Simulation summary

Compound, Space group, Case, Functional, Remark, Result, experiment
CsKH2F4, #97, -, GGA-PBE, -, "orientationally averaged electronic relative permittivity εr,∞ 2.022; direction-averaged n(0) 1.422; birefringence (ne − no) -0.013", -
Ge6SiC3, #8, -, PBE+D3(BJ), doubtful: it includes the strain energy of another functional's geometry, ΔHf 0.44 eV atom⁻¹, -
(010) TiSi surface, #65, slab thickness = 6.1 Å, GGA-PBE, -, electron work function 3.64 eV, -
Mg4SnSiO8, #216, -, MACE-MPA-0 (machine-learned potential), -, average volume per atom 10.8 A^3/atom, -
YCo2B2, #139, -, GGA-PBEsol, -, lattice parameter a 3.511 Å; unit cell dimension c 9.269 Å, a = 3.56 Å (298 K)
MgCdZn4O5Cl, #1, dopants close together, rVV10, doubtful: it includes the strain energy of another functional's geometry, pairwise interaction energy ΔE_int (positive = repulsive) 0.544 eV, -
(010) Hg2Zn3S4Se surface, #44, slab thickness = 7.9 Å, DFT-LDA, -, surface formation energy 0.48 J/m2, -
WNbS3Te, #156, -, GGA-PBE, doubtful, D(E) averaged from about 0.4 eV below to about 0.4 eV above EF 0.484 states/eV per atom, -
NbMo3N4, #187, "zirconium substitutional on niobium, 1-in-4 replacement", RPBE, -, D(E) averaged from about 0.4 eV below to about 0.4 eV above EF 0.343 states/eV per atom, -
(100) BaScO2I surface, #63, slab thickness = 9.1 Å, r²SCAN+D3(BJ)-ATM, doubtful: it includes the strain energy of another functional's geometry, surface formation energy 1.32 J/m2, -
In2GaSe3, #8, "nanosheet, 2L", PBE+D3(BJ), -, cleavage energy 0.32 J/m2, -
Pt3Ag2Au, P4/mmm, -, PET-OMat-S (machine-learned potential), -, average volume per atom 16.6 A^3/atom, -
Al3AsSb2, #156, "neutral aluminum antisite on the antimony site (site 1 of 4), 48-atom simulation cell, with respect to the elemental phases", SevenNet-l3i5 (machine-learned potential), -, defect formation energy 1.59 eV, -
In2AlN3, -, "(100) film, about 10 Å thick (on the ordered crystal's own axes)", GGA-PBEsol, -, ionization energy 5.26 eV, -
(0001) corundum-type Ga2O3 surface, -, slab thickness = 6.7 Å, HSE06@PBE, -, electron affinity (EA) 3.67 eV, Ga2O3 (β): electron affinity = 4 eV (bulk)
Bi3Se4, #166, "nanosheet, 1 layer thick", PBE+D3(BJ), -, D(E) averaged from about 0.2 eV below to about 0.2 eV above EF 0.334 states/eV per atom, -
InAlGa2O6, R3, -, GGA-PBE, -, mass density 6.024 g/cm³; mean distance to the closest neighbouring atom 1.949 Å; lattice parameter a 5.118 Å; unit cell dimension c 13.75 Å; average distance between Ga and its 6 nearest neighbours 2.040 Å; average distance between Al and its 6 nearest neighbours 1.952 Å, -
(010) Co4HfZrSi4 surface, #12, slab thickness = 5.5 Å, WC, -, D(E) averaged from about 0.2 eV below to about 0.2 eV above EF 1.013 states/eV per atom, -
(110) MgO surface, -, slab thickness = 22.5 Å, PBE+D3(BJ), -, electron affinity (EA) 2.54 eV, MgO (Fm-3m): electron affinity = 1 eV
HfTiO4, C2/m, "neutral Hf vacancy, 36-atom cell", GGA-PBE, doubtful, M_tot per cell 2 μB, -
InCl, #11, -, PET-OMAD-S (machine-learned potential), -, average volume per atom 27.7 A^3/atom, InCl (P213): volume = 29.56 Å³/atom (diffraction)
NiSi, -, "(001) slab, ~11 Å thick", revPBE, -, computed E_gap 0.00 eV, -
AuBr, -, nanosheet, HSE, -, electron affinity (EA) 2.86 eV, -
(11-20) AlBN2 surface, #156, slab thickness = 8.6 Å, r²SCAN, -, ionization energy 5.30 eV, -